Computed values

HgCd₂S₂Se in P3m1, trigonal (+1.6% equibiaxial strain in (0001)) was studied in PBE+D3(BJ), where its volume equals 27.2 Å³/atom.

Within r²SCAN, Pb₃SnS₄ in Cmmm, orthorhombic (under 6 GPa) is found to have a volume of 23.8 Å³/atom.

Within r2SCAN+D3(BJ), HfSn3S8 in P-4m2 is found to have a volume of 22.4 Å³/atom.

TiPbLa₂O₆ in R3̄, rhombohedral was studied in GGA-PBE, where its volume equals 15.4 Å³/atom.

Within GGA-PBE, Sn₃Co₉Sc₃Si₂ in P6̄2m, hexagonal is found to have a volume of 14.2 Å³/atom.

Within CHGNet 0.3.0 (machine-learned potential), CsScMo2O8 in P-3m1 (-0.5% uniaxial strain along [1-100]) is found to have a volume of 21.2 Å³/atom.

Within PET-MAD-S 1.6 (machine-learned potential), NiRuGe₂ in P2₁, monoclinic (+0.5% equibiaxial strain in (010)) is found to have a volume of 13.5 Å³/atom.

Co₃RuSi₈ in Cmmm, orthorhombic (under 2.5 GPa) was studied in PET-OMat-S (machine-learned potential), where its volume equals 13.4 Å³/atom.

Within GGA-PBE, PbSi₂ in P3m1, trigonal is found to have a volume of 26.9 Å³/atom.

NbFeSb in F-43m was studied in PBEsol+U, where its volume equals 16.8 Å³/atom.

Within PBE+D3(BJ), Al₂TeSe in R3m, rhombohedral is found to have a volume of 27.5 Å³/atom.

Within GGA-PBEsol, GaIn₃P₂As₂ in P4̄m2, tetragonal is found to have a volume of 25.3 Å³/atom.

Sn₂Li₂C₃ in R3m, rhombohedral (under 2 GPa) was studied in PET-OMat-S (machine-learned potential), where its volume equals 14.0 Å³/atom.

SnCsIBr₂ in P4/mmm, tetragonal (uniaxial strain ε = -1% along [110]) was studied in LDA, where its volume equals 39.6 Å³/atom.

WS₂ in P6₃/mmc, hexagonal (+2.4% equibiaxial strain in (0001)) was studied in LDA, where its volume equals 17.8 Å³/atom. When unstrained WS2 (P63/mmc) is measured, the volume is 17.68 Å³/atom (diffraction).

Sn₂CdAu in P3̄m1, trigonal was studied in GGA-PBEsol, where its volume equals 24.5 Å³/atom.